DFT results

| formula | space group | case | theory | remark | result | experiment |
|---|---|---|---|---|---|---|
| AgAuPdSn | P3m1 | (11-20) surface, 7.7 Å film | PBEsol | - | surface formation energy 0.80 J/m^2 | - |
| ordered Sn₀.₂Ge₀.₂Si₀.₆ | R3̄m | Mg substituting for Sn, 1 of 6 replaced | PET-MAD-S 1.6 (machine-learned potential) | - | ΔE_sub 1.28 eV | - |
| IrGeSe (100) | P2₁ | 11.2 Å thin film | HSE06 | - | CBM depth below vacuum 4.91 eV | - |
| CuHg₂GaTe₄ | I4̄2m | Ni substituting for Cu, 1 of 4 replaced | MS0 | - | net spin magnetisation per cell 1.076 μB; highest spin moment of any atom 0.858 μB | - |
| Ba₂Ag₄SnGe₃ | P4̄m2 | neutral Sn vacancy, supercell of 40 atoms | rVV10 | - | density of states N(E) averaged over approximately E_F ± 0.4 eV 0.523 states/eV per atom | - |
| Zr₂PdGe₂ (100) | P4/mbm | 6.6 Å thin film | HSE06 | - | work function Φ 3.47 eV | - |
| HfZr2TiN4 | P-6m2 | (11-20) surface, 4.6 Å film | MACE-MPA-0 (machine-learned potential) | - | surface formation energy 2.28 J/m^2 | - |
| Ba4Mg2AsO5 | P1 | far pair | PET-OMat-S (machine-learned potential) | - | pair association energy (negative favors association) -2.637 eV | - |
| ordered Hf₀.₅Ti₀.₅Mn₂ | F4̄3m | Mo substituting for Ti, 1 of 4 replaced | r²SCAN | doubtful | ΔE_sub 0.73 eV | - |
| SrPtWO6 | P312 | - | PBEsol | - | volume 14.0 A^3/atom | - |
| Ti₆AuGa₅ (001) | Immm | 17.7 Å thin film | r²SCAN | - | density of states N(E) averaged over approximately E_F ± 0.2 eV 0.848 states/eV per atom | - |
| B2 VRu | - | Ge substituting for vanadium, 25% Ge doping | r²SCAN | doubtful: the cells may be in different spin or electronic states, so their differences needn't come from the stated change | lattice parameter along the a axis 2.995 Å; avg. dopant–NN distance (8 neighbors) 2.594 Å; change in cell volume per atom 0.855 % | - |
| Ca₅InGa₂ | Fmmm | neutral Ca-on-Ga antisite, 32-atom supercell, referenced to the pure elements | r²SCAN | - | E_f 2.09 eV | - |
| ordered GeS₀.₅Se₁.₅ | Cm | As substituting for Se (site 3 of 3), 8.33% As doping | HLE17 | - | net spin magnetisation per cell 1 μB; highest spin moment of any atom 0.476 μB | - |
| Ni₃Sn₇ | Im3̄m | neutral Sn-on-Ni antisite, 40-atom simulation cell, Sn-rich chemical potentials | r²SCAN | - | E_f 1.74 eV | - |
| Pd₇Cu₅ (100) | C2/m | 10.8 Å thin film | HSE06 | doubtful: it includes the strain energy of another functional's geometry | surface formation energy 1.59 J/m^2 | - |
| Ag6Cu | R-3m | (11-20) surface, 4.3 Å film | HSE06 | doubtful | density of states N(E) averaged over approximately E_F ± 0.2 eV 0.335 states/eV per atom | - |
| YPdAs (100) | Pnma | 13.9 Å thin film | r²SCAN | - | average distance from each atom to its closest neighbor 2.670 Å; film thickness (nucleus to nucleus) 13.25 Å; shortest nearest-neighbor distance 2.506 Å | - |
| InGa₂B₂Sb₅ (112̄0) | R3m | 6.1 Å thin film | r²SCAN | - | work function Φ 4.20 eV | - |
| La₂Pt₂GaGe₅ | Amm2 | - | r²SCAN | - | volume 20.2 A^3/atom | - |
| Ag₃Cu₂ | P4/nmm | - | EAM (force field) | without LO-TO splitting | top zone-centre optical mode 225 cm-1 | - |
| CaIrP | P213 | (001) surface, 9.2 Å film | HSE12s | doubtful: it includes the strain energy of another functional's geometry | surface formation energy 1.48 J/m^2 | - |
| double perovskite Rb₂NaInF₆ | - | Mn substituting for Na, 1 of 4 replaced | DSH | doubtful: the moment doesn't fit the electron count, so bands are partly filled on this k-mesh | theoretical widest gap in the density of states around E_F 7.859 eV; theoretical HOMO-LUMO gap 0.000 eV; net spin magnetisation per cell 5 μB; highest spin moment of any atom 4.582 μB | - |
| Fr₂NaFeCl₆ | Fm3̄m | Mg substituting for Fe, 1 of 4 replaced | MS1 | - | net spin magnetisation per cell 14 μB; highest spin moment of any atom 3.939 μB | - |
| SrRh₂SiAs | I4mm | neutral H in an interstitial position, supercell of 25 atoms | HSE06 | - | density of states N(E) averaged over approximately E_F ± 0.4 eV 0.363 states/eV per atom | - |
| HfMoO₄ | I4₁/amd | Cr substituting for Mo, 1 of 4 replaced | PBEsol+DMFT | - | largest persistent d-electron local moment in the paramagnet 2.065 μB; largest unscreened (instantaneous) d-shell local moment 2.310 μB | - |
| ScAsO₃ | R3m | Ge substituting for As, 1 of 7 replaced | DSH | - | theoretical HOMO-LUMO gap 3.534 eV; net spin magnetisation per cell 1 μB; highest spin moment of any atom 0.370 μB | - |
| HfTa₃V₈ | P3m1 | neutral Ta vacancy (next to 1 Hf, 3 Ta and 12 V), supercell of 36 atoms | r²SCAN | - | average outward breathing displacement of the defect's nearest neighbours 0.050 Å; maximum host-atom displacement Δr_max 0.089 Å | - |
| CaPt₅Sb | P1̄ | neutral Ca-on-Pt antisite (12-fold site), supercell of 42 atoms | optPBE-vdW | - | density of states N(E) averaged over approximately E_F ± 0.4 eV 0.517 states/eV per atom | - |
| ilmenite-type LiNbO₃ | R3̄ | - | PBEsol | - | enthalpy of formation -2.65 eV/atom | LiNbO3 (rhombohedral, R3c): formation enthalpy = -1342 kJ/mol (powder, 298 K, oxide melt solution calorimetry with thermochemical cycle) |
| TiCo2Sn | P4/mmm | (110) surface, 8.7 Å film | PBEsol | doubtful | total magnetic moment per atom 0.05 μ_B/atom | - |
| CuHgSI | Pna21 | - | r²SCAN | - | lattice parameter along the a axis 7.132 Å; unit-cell parameter b 8.479 Å; lattice parameter c 7.020 Å | a = 7.175, b = 8.336, c = 6.986 Å (diffraction, on the paper's own axes) |